Computed values

[GGA-PBEsol] marcasite-type RuN2: computed band gap = 0.00 eV
[M06-SX] ordered In0.5Ga0.5As (#156): computed band gap = 0.51 eV [measured: In0.5Ga0.5As (alloy): band gap = 0.8 eV (polycrystal, 100 K, direct, n = 5e16 to 2.5e18 cm-3, photoconductivity)]
[r²SCAN] Al3CuTi2 (#166), under biaxial strain of +1.5% in the (11-20) plane: strain normal to the (11-20) plane = -0.691 %
[rVV10] LuYLi6As4 (#12), under biaxial strain of +2% in the (100) plane (remark: doubtful: the gap is so narrow that the bands may be crossed or inverted): computed band gap = 0.13 eV
[GW (G₀W₀@r2SCAN)] ordered BeCdSe1.5Te0.5 (#6): computed band gap = 1.81 eV
[HSEsol] SnGaFe (#216) (remark: not the ground state; doubtful): density of states within about 0.2 eV of the Fermi level = 0.715 states/eV per atom, mean Fermi velocity = 5.590 10⁵ m/s
[r²SCAN] SrYAgSe3 (Cmcm): mean electron effective mass = 0.70 electron masses
[PBEsol+D3(BJ)] InAlPSb (P-4m2) (remark: doubtful: the gap is so narrow that the bands may be crossed or inverted): computed smallest direct gap = 0.143 eV
[LDA] CdTl4P4S (R3m), at 0.5 GPa: volume = 26.1 Å³ per atom
[r2SCAN+D3(BJ)] trigonal Se, under biaxial strain of +3% in the (0001) plane: lowest optical phonon at the zone centre (negative if imaginary) = 98.14 cm⁻¹, mean lattice thermal conductivity at 300 K = 1.510 W/(m K), lattice thermal conductivity across the c axis at 300 K = 0.499 W/(m K), lattice thermal conductivity along the c axis at 300 K = 3.530 W/(m K), mean lattice thermal conductivity at 300 K with a single isotope of each element = 1.531 W/(m K) [measured: unstrained Se (P3121): thermal conductivity = 4.52 W/(m K) (along c, 300 K, compiled reference value); unstrained Se (gray, P3121): thermal conductivity = 1.31 W/(m K) (in the basal plane, 300 K); unstrained Se (hexagonal, P3121): thermal conductivity = 0.02 W/(cm K), or 2 W/(m K) (300 K)]
[r²SCAN] Ir4As4Se3S (R3): hole mass (harmonic mean over directions) = 0.473 m_e
[PET-MAD-S 1.6 (machine-learned potential)] NbTa3 (P42/mmc): lowest optical phonon at the zone centre (negative if imaginary) = 73.26 cm⁻¹
[CAM-B3LYP] SnAg2MgSe4 (#121): computed band gap = 3.58 eV
[MACE-MPA-0 (machine-learned potential)] TiMoSiC3 (#156) (remark: doubtful: the cell is unstable against strain in DFT): elastic constant C44 = 30.31 GPa, Poisson's ratio (Hill average) = 0.347, longitudinal speed of sound in a polycrystal = 6.863 km/s, transverse speed of sound in a polycrystal = 3.324 km/s, elastic Debye temperature = 486.3 K
[r²SCAN] Cu2GeS3 (Imm2), on the lattice of Cu2GeSe3: density of states within about 0.2 eV of the Fermi level = 0.158 states/eV per atom
[GGA-PBEsol] ordered Cd0.5Hg0.5S0.5Te0.5 (#160), under biaxial strain of -3.6% in the (10-10) plane: volume = 28.5 Å³ per atom
[r²SCAN] NiRu5 (#187), ε_[1-100] = +3.6%, uniaxial (remark: without LO-TO splitting): highest zone-center phonon frequency = 268 cm⁻¹
[GGA-PBEsol] ordered Cs0.5Rb1.5S (#115): elastic constant C13 = 10.47 GPa, elastic constant C33 = 30.13 GPa, elastic constant C44 = 5.78 GPa, Poisson's ratio (Hill average) = 0.314, longitudinal speed of sound in a polycrystal = 2.888 km/s, transverse speed of sound in a polycrystal = 1.504 km/s
[HSE] FeCuBaYO5 (#99), ε_[001] = -1%, uniaxial (remark: not the ground state): largest spin moment on one atom = 3.964 μB
[HSE12s+SOC] VTaC2 (#59): computed band gap = 0.00 eV
[WC] ordered ScTe0.5Se0.5 (#187), +4.5% [0001] uniaxial strain, lateral dimensions fixed: computed band gap = 0.00 eV
[r²SCAN] In4PAs3 (I-42m): hole mass (harmonic mean over directions) = 0.060 m_e, shear modulus (Hill average) = 30.36 GPa, Young's modulus (Hill average) = 77.98 GPa, elastic constant C11 = 86.51 GPa, elastic constant C12 = 47.02 GPa
[HSE] CuKH2 (#12): computed smallest direct gap = 2.601 eV
[PET-MAD-S 1.6 (machine-learned potential)] delafossite PdCoO2 (R-3m), +1.2% biaxial strain in the (0001) plane: energy relative to the unstrained cell = 4.000 meV/atom, mean in-plane stress, positive in tension = 5.147 GPa
[MACE-MPA-0 (machine-learned potential)] Sn2AgNi2Pd (#65): bulk modulus = 94 GPa
[r²SCAN] Ru3WSi4 (#146): formation energy = -0.48 eV per atom
[GGA-PBEsol] IrNaF6 (#148), ε_[1-100] = -1.5%, uniaxial (remark: doubtful: two programs disagree under PBEsol): volume = 16.1 Å³ per atom
[GGA-PBEsol] Pt2TaMg (#123) (remark: without LO-TO splitting): highest zone-center phonon frequency = 293 cm⁻¹
[GGA-PBEsol] RhAg2CsF6 (#148): lowest optical phonon at the zone centre (negative if imaginary) = 41.12 cm⁻¹, mean electronic relative permittivity = 3.299, long-wavelength refractive index (mean over directions) = 1.816, birefringence (extraordinary less ordinary index) = -0.023
[PET-MAD-S 1.6 (machine-learned potential)] Sr2Si3Al5 (#115): shear modulus (Hill average) = 29.41 GPa, Young's modulus (Hill average) = 76.61 GPa, elastic constant C11 = 94.13 GPa, elastic constant C12 = 46.70 GPa, elastic constant C13 = 46.50 GPa, elastic constant C33 = 117.1 GPa
[HSEsol+SOC] Sn2Cu2Sr (#12): density of states within about 0.2 eV of the Fermi level = 0.303 states/eV per atom
[GGA-PBEsol] GePb3C3Sn (#160): formation energy = 1.11 eV per atom